Computed values

RPBE run on tetragonal FeCu (space group No. 123) finished: net spin moment = 1.27 Bohr magnetons per atom [experiment: FeCu (alloy, Fm-3m): saturation moment per atom = 1.162 μB (0 K, saturation magnetization)]